## Ta2AuZn (space group P4/mmm)
HSEsol results
elastic Debye temperature: 301.2 K

## tetragonal AuIn2SbTe2 (space group I-4m2, no. 119)
GGA-PBEsol results
volume: 33.3 Å³ per atom

## rhombohedral Cd5Se4Te (space group R3m, no. 160)
GGA-PBEsol results
remark: without LO-TO splitting
top optical phonon: 193 cm⁻¹

## hexagonal Lu2CN2O2 (space group P63/mmc, no. 194)
revTPSS results
mean electron mass: 0.60 electron masses

## 1T-PdSe2, pressure: 1 GPa
HSE06+D3(BJ) results
remark: without LO-TO splitting
top optical phonon: 252 cm⁻¹
experiment: PdSe2 (orthorhombic puckered pentagonal layered, Pbca) at ambient pressure: highest zone-centre phonon 271.5 cm⁻¹ (300 K, Raman)

## trigonal LiZrSe2 (space group P-3m1, no. 164), +1.5% [0001] uniaxial strain
r²SCAN results
mean transverse strain: -0.236 %

## trigonal WPt3S8 (space group P-3m1, no. 164)
HSE results
density of states within about 0.4 eV of the Fermi level: 0.094 states/eV per atom

## monoclinic KAsF4 (space group C2, no. 5), (001) in-plane biaxial strain of +0.75%
GGA-PBEsol results
lowest optical phonon at the zone centre (negative if imaginary): 72.99 cm⁻¹
mean electronic relative permittivity: 2.211
long-wavelength refractive index (mean over directions): 1.487

## hexagonal MgCu6In (space group P-6m2, no. 187)
PET-OMAD-S (machine-learned potential) results
energy of formation: -0.03 eV per atom

## triclinic BaAg2SnS3Se (space group P1, no. 1)
GW (G0W0 from r2SCAN) results
calculated band gap: 1.46 eV

## trigonal CdZn3Se3Te (space group P3m1, no. 156), uniaxial [11-20] strain of +1.5%, laterally clamped
HSE results
calculated smallest direct gap: 0.689 eV
energy relative to the unstrained cell: 1.461 meV/atom
uniaxial stress, positive in tension: 1.185 GPa

## rhombohedral Na2PbHgCl6 (space group R3, no. 146), +0.75% [1-100] uniaxial strain
r²SCAN results
energy relative to the unstrained cell: 0.091 meV/atom
uniaxial stress, positive in tension: 0.146 GPa

## hexagonal IrRh (space group P-6m2, no. 187)
optB88-vdW results
remark: without LO-TO splitting
top optical phonon: 218 cm⁻¹

## tetragonal B2PAs (space group P-4m2, no. 115), -1.2% [100] uniaxial strain
PET-MAD-S 1.6 (machine-learned potential) results
volume: 12.5 Å³ per atom

## cubic KAu (space group Fm-3m, no. 225)
GGA-PBEsol results
calculated smallest direct gap: 2.173 eV

## Ti2GaGe3 (space group Amm2)
HSEsol results
volume: 15.3 Å³ per atom